Simulation summary

| Compound | Symmetry | Case | expt. | Theory | Remark | Result |
|---|---|---|---|---|---|---|
| monoclinic InSb$_2$Se$_4$Cl | C2/m, No. 12 | - | - | r2SCAN | - | total magnetic moment per atom 0.00 μB/atom |
| VCoGe | F-43m | - | - | r2SCAN | - | bulk modulus B$_0$ 194 GPa |
| monoclinic Al$_2$O$_3$ | C2/m, No. 12 | - | Al2O3 (R-3c): shear modulus = 163 GPa (ceramic, pore-free); Al2O3 (phase not stated): Young's modulus = 386 GPa | r2SCAN | - | G-modulus 64 GPa; Young's modulus E 166 GPa |
| diamond cubic Si | - | - | - | time-dependent r2SCAN | - | main peak position of the TDDFT energy-loss function 17.0 eV |
| IrZn2 | I4/mmm | - | - | r2SCAN+rVV10 | - | theoretical density 13.32 g cm⁻³; E$_{compound}$ − E$_{competing}$ phases 61 meV per atom; E$_{coh}$ 3.88 eV atom⁻¹; density of states at the Fermi level 0.23 per eV per atom |
| NaLaAl4Si4 | P-3m1 | - | - | r2SCAN | - | V/N 21.6 Å³/atom |
| monoclinic PdS$_2$ | C2/c, No. 15 | temperature: 600, bands: hse06, doping: 19 | - | r2SCAN's bands fitted to HSE06's (with spin-orbit coupling) | - | HSE06+SOC band gap of the bands used (negative for band overlap) 1.09 eV |
| Sn4GeSbI | Fdd2 | (012) surface | - | r2SCAN | - | specific surface energy 0.25 J m⁻² |
| Na3SrTa4O12 | Im-3 | - | - | r2SCAN | - | degree of current spin polarization (negative when minority-spin dominated) 0.00 %; lowest intraband plasma frequency over all polarization directions 2.92 eV; highest Drude plasma frequency along any direction 2.92 eV; resistivity × mean free path (ρλ) 29.9 10⁻¹⁶ Ω m²; ρλ figure of merit along the optimum axis 29.9 10⁻¹⁶ Ω m²; resistivity–mean free path product along the least favorable axis 29.9 10⁻¹⁶ Ω m² |
| tetragonal Ta$_2$W$_3$Ge$_2$Si$_8$ | P4/nmm, No. 129 | - | - | r2SCAN+rVV10 | - | bulk modulus B$_0$ 212 GPa |
| NiAlBO4 | Pnma | (121) surface | - | r2SCAN+U | - | specific surface energy 1.65 J m⁻² |
| half-Heusler TiNiGe | - | - | - | HSE06 | - | smallest HSE06 direct gap between the first and second conduction bands near the band edge (up to 5 eV) 1.03 eV |
| rhombohedral MgN$_2$ | R-3m, No. 166 | spin-orbit: if heavy | - | r2SCAN | - | ω$_{ln}$ 26.8 meV; London magnetic penetration depth of the defect-free crystal (r2SCAN plus any SOC correction) 50 nm; coherence length ξ of the defect-free superconductor from r2SCAN, with any correction for spin-orbit interaction 158 nm; relative spread of the superconducting gap over the Fermi surface (r2SCAN, with any SOC correction) 61 %; λ⟨ω²⟩ (r2SCAN, with any SOC correction) 932 meV² |
| tetragonal ScFeSi$_3$ | I4mm, No. 107 | - | - | r2SCAN | - | G-modulus 55 GPa; Young's modulus E 145 GPa |
| tetragonal PbGeO$_4$ | I4$_1$/a, No. 88 | (1 2 1) facet | - | r2SCAN | - | specific surface energy 0.86 J m⁻² |
| monoclinic LiLuF$_4$ | P2$_1$/c, No. 14 | - | - | r2SCAN | - | static dielectric constant κ 9.5 |
| KHg | P-1 | (010) surface | - | r2SCAN | - | work function Φ 2.20 eV |
| hexagonal WS$_2$ | P6$_3$/mmc, No. 194 | - | - | r2SCAN with independent particles and HSE06's gap, where absorption reaches 1 per μm | by direct transitions alone, 1.11 eV above the indirect gap | E(α = 1 μm⁻¹) 2.40 eV |
| Cu3Al | Pmmn | - | - | r2SCAN | - | theoretical density 7.50 g cm⁻³; E$_{compound}$ − E$_{competing}$ phases -2 meV per atom; E$_{coh}$ 4.02 eV atom⁻¹; density of states at the Fermi level 0.32 per eV per atom |
| orthorhombic LaAsSe | Pnma, No. 62 | temperature: 600, bands: hse06, carriers: electrons, doping: 19 | - | perturbation theory (r2SCAN) | - | high-frequency dielectric constant ε$_∞$ used in the AMSET calculation 11.2 |
| orthorhombic Cs$_2$LiTaO$_4$ | Fddd, No. 70 | - | - | r2SCANh | - | calculated E$_{gap}$ 5.56 eV |
| orthorhombic AgNiVO$_4$ | Pnma, No. 62 | (1 1 0) facet | - | r2SCAN+U | - | E$_{vac}$ − E$_{VBM}$ 6.80 eV |
| Sb4As2Te3 | P-3m1 | - | - | r2SCAN+D4 | - | hyperbolic window width ΔE 0.00 eV; chroma √(a*² + b*²) 2; L* 87; colour coordinate a* 1; colour coordinate b* -2; solar-weighted absorptance of a planar surface 33 % |
| orthorhombic ordered Au$_3$Sn$_{3.5}$Si$_{1.5}$P$_6$ | Cmm2, No. 35 | - | - | HSE06 | - | calculated minimum direct energy gap 0.59 eV |
| trigonal Tl$_3$InSb$_2$Te$_2$Se$_4$ | P-3m1, No. 164 | - | - | r2SCANh | - | calculated E$_{gap}$ 0.69 eV |
| chalcopyrite CdGeAs$_2$ | - | temperature: 300 | thermal conductivity = 4.8 W/(m K) | Boltzmann equation in r2SCAN | - | BTE-calculated mean phonon thermal conductivity κ$_{ph}$ at 300 K using the r²SCAN functional 7.30 W/m-K; lowest directional κ$_L$ at 300 K (r2SCAN, phonon BTE) 7.27 W/m-K; max-to-min anisotropy ratio of the phonon thermal conductivity at 300 K from r²SCAN BTE calculations 1.01; mean fractional phonon linewidth ⟨Γ/ω⟩ at T = 300 K from r²SCAN 1.3 %; off-diagonal share of the lattice thermal conductivity at 300 K from r2SCAN Boltzmann transport 1.64 % |
| tetragonal Li$_2$AgTaTe$_4$ | P-42m, No. 111 | - | - | HSE06 | - | calculated E$_{gap}$ 1.73 eV |
| orthorhombic PdScTe | Pnma, No. 62 | - | - | r2SCAN | - | theoretical density 7.65 g cm⁻³; E$_{compound}$ − E$_{competing}$ phases 329 meV per atom; E$_{coh}$ 4.32 eV atom⁻¹; density of states at the Fermi level 0.69 per eV per atom |
| orthorhombic Zn$_2$BeO$_3$ | Cmc2$_1$, No. 36 | temperature: 300 | - | r2SCAN | - | r2SCAN BTE lattice thermal conductivity along c at 300 K 21.87 W/m-K |
| rhombohedral LaYGa$_2$O$_6$ | R3, No. 146 | - | - | r2SCAN | without LO-TO splitting | highest optical phonon frequency at Γ 711 cm⁻¹ |
| cubic BaZrO3 | Pm-3m | - | formation enthalpy = -1780 kJ/mol (298 K, Barin's thermochemical tables) | r2SCAN | - | formation energy from the elements -3.60 eV atom⁻¹ |
| orthorhombic CuO | Pbam, No. 55 | temperature: 300 | CuO (C2/c): thermal conductivity = 13.5 W/(m K) (298 K), thermal conductivity = 17.6 W/(m K) (300 K) | HSE06 | without scattering by spins | lattice contribution to the thermal conductivity at 300 K, maximum over all directions (Boltzmann transport, HSE06) 56.61 W/m-K; isotropic average of κ$_l$ at 300 K in the absence of isotopic disorder (HSE06 Boltzmann transport calculation) 29.42 W/m-K; lattice contribution to the a-axis thermal conductivity at 300 K (HSE06 + BTE) 13.19 W/m-K; BTE-calculated LTC along the b axis at 300 K using HSE06 16.28 W/m-K; HSE06 κ$_{ph}$(300 K) along the crystallographic c axis from the Peierls–Boltzmann equation 56.61 W/m-K |